MgCuO2 (space group #31) | r²SCAN (remark: doubtful: it includes the strain energy of another functional's geometry) | E_f -1.6 eV/atom
ordered Ba2Hf0.5Zr0.5PbO6 (space group #123) | SevenNet-0 (machine-learned potential) | E_f -2.5 eV/atom
rammelsbergite (NiAs2) (space group #58) | PBE | near-Fermi-level density of states (DOS, window half-width ≈ 0.2 eV) 0.404 states/eV per atom
Cd3Zn2S5 (space group I4/mmm) | PBEsol | lowest optical phonon frequency at Γ (imaginary shown as negative) -90.34 cm⁻¹
ordered HfSiSe0.5S0.5 (space group #99) | SCAN | atomic volume 17 Å^3/atom
PtNiGeSi (space group #6), biaxially strained by +2% in the (010) plane, cell otherwise fixed | r²SCAN | theoretical bandgap energy 0.0 eV
ordered Ge1.5Si1.5N4 (space group #6), uniaxial strain ε = +1.5% along [100] | HSE06@PBE | theoretical direct gap Eg,dir 4.830 eV
wurtzite ZnS (space group P63mc), +1.5% uniaxial strain along [0001] | PBEsol (remark: without LO-TO splitting) | highest Γ-point phonon frequency 329 cm⁻¹ [experimental value: unstrained ZnS (F-43m): highest zone-centre phonon = 277 cm⁻¹ (Raman scattering at room temperature)]
rhombohedral BaTiO3, biaxially strained by +2.4% in the (0001) plane, cell otherwise fixed | GLLB-SC | effective mass of electrons 2.52 m₀ [experimental value: unstrained BaTiO3 (P4mm): electron mass = 6.5 m_e]
Fe5CrO8 (space group #10) | r²SCAN | largest on-site spin moment 3.910 μ_B
Zr3Au4 (space group #148) | SevenNet-0 (machine-learned potential) | E_f -0.5 eV/atom
TaWSe4 (space group #164), uniaxial strain ε = -1.6% along [1-100] | PBE+D3(BJ) | theoretical bandgap energy 0.0 eV
ordered In0.5Al0.5Sb (space group #115), +4.5% shear, axes [001] and [110] | LDA (remark: without LO-TO splitting) | highest Γ-point phonon frequency 314 cm⁻¹
ordered W0.75Mo0.25O3 (space group #123), +2% equibiaxial strain in (110) | PET-OMat-S (machine-learned potential) | E_strain 14.18 meV/atom | mean biaxial stress (tension positive) 7.631 GPa
Rb3As5O9 (space group P31m), on the lattice of Cs3As5O9 | r²SCAN | effective mass of electrons 0.66 m₀
Cd3S2Se (space group #44) | r2SCAN+D3(BJ) | theoretical bandgap energy 1.3 eV
HfZrGe2 (space group Pmmn) | WC | near-Fermi-level density of states (DOS, window half-width ≈ 0.4 eV) 0.412 states/eV per atom
wurtzite ZnO (space group #186) | r2SCAN+D3(BJ)-ATM | effective mass of electrons 0.19 m₀ [experimental value: electron mass = 0.28 m_e (wurtzite, isotropic)]
TiCuAl2 (space group #44), uniaxial strain ε = +1.5% along [010] | PBE | near-Fermi-level density of states (DOS, window half-width ≈ 0.2 eV) 0.871 states/eV per atom | mean magnitude of the group velocity on the Fermi surface 3.346 10⁵ m/s | E_strain 1.796 meV/atom
Sn2CGe (space group #25), under 4.5 GPa | r²SCAN | near-Fermi-level density of states (DOS, window half-width ≈ 0.2 eV) 0.244 states/eV per atom | mean magnitude of the group velocity on the Fermi surface 8.697 10⁵ m/s
YLuO3 (space group #164) | mBJ | effective mass of electrons 1.10 m₀
Al3BN4 (space group #6) | revPBE | theoretical bandgap energy 4.2 eV
A15 Nb3Ga (space group Pm-3n) | PBEsol | E_f -0.2 eV/atom
FeB-type HfSi, uniaxial strain ε = +1% along [100] | r²SCAN | atomic volume 17 Å^3/atom [experimental value: unstrained HfSi (Pnma): volume = 16.97 Å³/atom (diffraction)]
ZrHfO4 (space group P4/mmm), at 15 GPa | PBE | atomic volume 10 Å^3/atom
PbSiC2 (space group P63mc) | PBEsol | lowest optical phonon frequency at Γ (imaginary shown as negative) 53.65 cm⁻¹
WZ GaAs | r²SCAN | modulus of rigidity (Hill average) 47.15 GPa | Young's modulus (Voigt–Reuss–Hill average) 116.2 GPa | C11 141.3 GPa | C12 45.12 GPa | C13 27.88 GPa [experimental value: GaAs (F-43m): shear modulus = 46.6 GPa, Young's modulus = 118 GPa]
AgIn (space group P-6m2), +3% biaxial strain in the (0001) plane | PET-OMat-S (machine-learned potential) (remark: without LO-TO splitting) | highest Γ-point phonon frequency 136 cm⁻¹
CoB (space group #63) | r²SCAN | atomic volume 8 Å^3/atom [experimental value: CoB (Pnma): volume = 7.86 Å³/atom (diffraction)]
Nb2Se5 (space group #139), under 2 GPa | AM05 | atomic volume 38 Å^3/atom
CrTaC2 (space group #166) | SevenNet-0 (machine-learned potential) | lowest optical phonon frequency at Γ (imaginary shown as negative) 83.67 cm⁻¹
ZnC2Se2 (space group #7) | PBEsol | a-axis length 5.231 Å | lattice parameter b 4.406 Å | c-axis length 6.841 Å | mass per unit volume 5.454 g/cm^3 | mean nearest-neighbour distance 1.814 Å | β (conventional cell) 107.2 °